* SnCdPb2Te4 in P4mm, neutral tin-on-lead antisite (Sn_Pb) (site 2 of 2), 32-atom cell, from the pure elements: HSE06 hybrid DFT (remark: doubtful: it includes the strain energy of another functional's geometry) formation enthalpy 0.37 eV
* ordered V3As0.75P0.25 in Fm-3: DFT (PBEsol) enthalpy of formation -0.56 eV/atom
* TiZrCN in R3m: r2SCAN meta-GGA cell length a 3.169 Å, lattice constant c 15.51 Å
* BiPtS(001) surface in P2_13, 9.4 Å film: PET-MAD-S 1.6 (machine-learned potential) surface energy σ 0.50 J m⁻²
* SnO2 in P-3m1, sheet, 3 layers: r2SCAN+D3(BJ) cleavage energy Ecl 0.34 J m⁻²
* Zn5CdS6 in Cm, neutral vacant sulfur site (Va_S) (site 5 of 6), 24-atom cell, from the pure elements: vdW-DF-C09 (remark: doubtful: it includes the strain energy of another functional's geometry) formation enthalpy 3.44 eV
* CdCu2SiS3Se(010) surface in Cm, 3.9 Å film: PET-OMat-S (machine-learned potential) surface energy σ 0.40 J m⁻²
* In4Sb3Se in I-42m, bismuth at the antimony position (Bi_Sb) (site 2 of 2), 1 in 12: MS-PBEl (remark: doubtful: it includes the strain energy of another functional's geometry) substitution energy E_sub 0.19 eV
* thiospinel Rh2NiS4: MACE-MPA-0 (machine-learned potential) enthalpy of formation -0.48 eV/atom
* C16 CuAl2, vanadium at the copper position, 6.25% V: HSE06 hybrid DFT N(E) within ~0.4 eV of EF 0.315 states/eV per atom
* CuNi2Mn(100) surface in I4/mmm, 3.6 Å film: PBEsol+DMFT largest screened d-shell local moment in the paramagnetic phase 3.886 Bohr magnetons, maximum instantaneous local moment of a d shell 3.968 Bohr magnetons
* SnPbO3 in C2/m: DFT-LDA computed minimum vertical band gap 2.176 eV; vs experiment: SnPbO3 (Fd-3m): band gap = 2.8 eV (powder, UV-vis diffuse reflectance)
* Al2Pt3Sc(10-10) surface in P6_3/mmc, 11.1 Å film: PET-MAD-S 1.6 (machine-learned potential) surface energy σ 2.00 J m⁻²
* SnCo2U2 in P4/mbm: PET-OMat-S (machine-learned potential) cell volume per atom 18.3 A^3/atom
* Zn2Rh3Zr(10-10) surface in P-3m1, 11.3 Å film: DFT (PBEsol) surface energy σ 2.24 J m⁻²
* HfGeO4(100) surface in P4/nbm, 7.6 Å film: TASK electron affinity χ 2.39 eV
* Pd4Pt4Fe(110) surface in I4/mmm, 11.6 Å film: r2SCAN meta-GGA magnetic moment per atom 0.68 μ_B/atom
* wurtz-kesterite SnCoLi2S4, bismuth at the cobalt position (Bi_Co), 1 in 4: r2SCAN+rVV10 (remark: doubtful: it includes the strain energy of another functional's geometry) substitution energy E_sub 1.74 eV
* Sn2Al2GaRhSc3 in Amm2: HSE06 hybrid DFT N(E) within ~0.2 eV of EF 0.249 states/eV per atom
* Au2ScMg(110) surface in Fm-3m, 11.7 Å film: r2SCAN meta-GGA surface energy σ 1.14 J m⁻²
* Sn6SiGe7 in R3m: GFN1-xTB (tight binding) incompressibility 57 GPa
* Ir3Ca5S12 in P-62m: DFT (PBEsol) mass per unit volume 4.950 g/cm3, ⟨dNN⟩ 2.467 Å, cell length a 11.02 Å, lattice constant c 3.709 Å, average nearest-neighbor distance for sulfur atoms 2.379 Å
* Ni2HfB2 in I4/mmm: PET-OMat-S (machine-learned potential) cell volume per atom 10.3 A^3/atom
* V2CaO5 in Pmmn: DFT (PBEsol) (remark: not the ground state) highest spin moment of any atom 0.740 Bohr magnetons